Computed values

| compound | symmetry | system | method | remark | volume [Å³ per atom] | experimental value |
|---|---|---|---|---|---|---|
| SnCd3Se4 | P2/c | - | PET-OMat-S (machine-learned potential) | - | 25 | - |
| orthorhombic TiMo2TaSi4 | Pmm2, orthorhombic | - | SevenNet-0 (machine-learned potential) | - | 15 | - |
| tetragonal La2Ir4GaSn3 | P-4m2, tetragonal | - | SevenNet-0 (machine-learned potential) | - | 22 | - |
| rhombohedral ZnIn4Sb4S | R3m, rhombohedral | - | DFT-PBEsol | - | 32 | - |
| orthorhombic Cr5Fe3 | Cmmm, orthorhombic | - | DFT-PBEsol | - | 11 | - |
| tetragonal BSb (boron antimonide) | P4_2/mnm, tetragonal | - | PET-OMAD-S (machine-learned potential) | - | 19 | - |
| CsNa2P | Pmmn | - | DFT-PBEsol | - | 31 | - |
| Cl | Cmce | - | HSE06+D3 | - | 32 | volume = 27.53 Å³/atom (22 K, diffraction) |
| monoclinic Ni7Zn3 | C2/m, monoclinic | - | BEEF-vdW | - | 12 | - |
| hexagonal CrAs2 (chromium diarsenide) | P6_3/mmc, hexagonal | - | MS2 | - | 17 | - |
| Mg2SiO4 | C2/m | - | DFT (LDA) | - | 9 | Mg2SiO4 (Pnma): volume = 10.34 Å³/atom (diffraction) |
| triclinic ordered CoAl0.5In0.5O4 | P-1, triclinic | ferromagnetically ordered | DFT (r2SCAN) | - | 10 | - |
| rhombohedral AlBSb2 | R3m, rhombohedral | +1.5% biaxial strain parallel to (10-10) | DFT-PBEsol | - | 24 | - |
| triclinic C2H7N3O2 | P-1, triclinic | - | rVV10 | - | 8 | volume = 7.98 Å³/atom (293 K, diffraction) |
| SiC | P-4m2 | - | PET-OMat-S (machine-learned potential) | - | 11 | SiC (R3m): volume = 10.35 Å³/atom (diffraction) |
| MgTaPd2 | Cmmm | - | DFT-PBEsol | - | 16 | - |
| orthorhombic TiWNi2Al4 | Pmm2, orthorhombic | - | EAM (force field) | doubtful: it relaxed to a cell whose proportions differ from the given one's by over 8% | 16 | - |
| tetragonal Ti2MoCN2 | I4mm, tetragonal | P = 8 GPa | hybrid DFT (HSE06) | - | 9 | - |
| L10 TiRh | - | ε_[001] = +1.5%, uniaxial | TM | - | 15 | unstrained TiRh (P4/mmm): volume = 14.60 Å³/atom (diffraction) |
| Ru3Pt | Imm2 | - | DFT-PBEsol | - | 14 | - |
| Cd2PtSSe2 | P-3m1 | - | DFT (LDA) | - | 19 | - |
| monoclinic C6H14Se5 | C2, monoclinic | P = 3 GPa | PET-OMat-S+D3(BJ) (machine-learned potential) | - | 10 | - |
| orthorhombic Pd5Zn3 | Cmmm, orthorhombic | - | DFT-PBEsol | - | 14 | - |
| tetragonal IrCu5 | P4/mmm, tetragonal | - | hybrid DFT (HSE06) | - | 12 | - |